HSE06@PBE predicts that orthorhombic ordered W$_{0.5}$Mo$_{0.5}$O$_{3}$ (Cmm2) (optimized from Cmm2 structure 2) (remark: doubtful: a label or description may not fit the structure that was computed) has a calculated band-gap energy of 2.75 eV.

LDA gives Cs2SiF6 (Fm-3m) (-1% uniaxial strain along [111]) a calculated band-gap energy of 7.48 eV.

HSE06@PBE gives HfZrSe4 (C2/m) (+1.5% biaxial strain in the (100) plane) (remark: doubtful: the step to a band edge, which was taken from another method's bands, may not hold here) a calculated band-gap energy of 0.98 eV.

GGA-PBEsol gives tetragonal Pt$_{2}$CuTi (P4/mmm) (pressure: 16 GPa) a calculated band-gap energy of 0.00 eV.

PBE+D3(BJ) gives monoclinic MgCd$_{3}$Zn$_{2}$O$_{6}$ (Cm) a calculated band-gap energy of 0.37 eV.

HSE06@PBE predicts that monoclinic ordered Ge$_{0.5}$Si$_{0.5}$O$_{2}$ (P2$_{1}$) has a calculated band-gap energy of 6.10 eV.

GGA-PBE gives PbFCl-type yttrium oxychloride (sheared by +3.38% between the [001] and [100] axes) a calculated band-gap energy of 5.13 eV.

GGA-PBE gives tetragonal titania (P4$_{2}$/nmc) (cell parameters taken from ZrO$_{2}$) a calculated band-gap energy of 1.69 eV. In the lab, unstrained TiO2 (phase not stated) shows a band gap of 3.2 eV.

GGA-PBE gives Mg3SSe2 (P3m1) (-1.5% uniaxial strain along [11-20]) a calculated band-gap energy of 2.53 eV.

GW (G0W0@PBE) gives tetragonal Pb$_{2}$ZrSnO$_{6}$ (P4/mmm) a calculated band-gap energy of 2.90 eV.

HSE06@PBE predicts that a sheet of Mo2Te3S (+2.4% biaxial strain in its plane) has a calculated band-gap energy of 1.22 eV.

HSE06@PBE predicts that Mo4S7Se (P3m1) has a calculated band-gap energy of 1.10 eV.

HSE06 gives a 2D form of MoSeTe a calculated band-gap energy of 1.91 eV.

GGA-PBE predicts that trigonal ordered Ge$_{0.625}$Si$_{0.375}$ (P3m1) (+1% axial strain in the [11-20] direction) has a calculated band-gap energy of 0.20 eV.

LDA gives trigonal GeBi$_{4}$Te$_{7}$ (P-3m1) a calculated band-gap energy of 0.38 eV. As measured, GeBi4Te7 (P-3m1) has a band gap of 0.17 eV (layered, alternating Bi2Te3 quintuple and GeBi2Te4 septuple layers, PbBi4Te7 type, single crystal, 23 K, ARPES).

PBE+D3 predicts that tetragonal ordered ZnS$_{0.5}$Se$_{0.5}$ (P-4m2) has a calculated band-gap energy of 1.48 eV.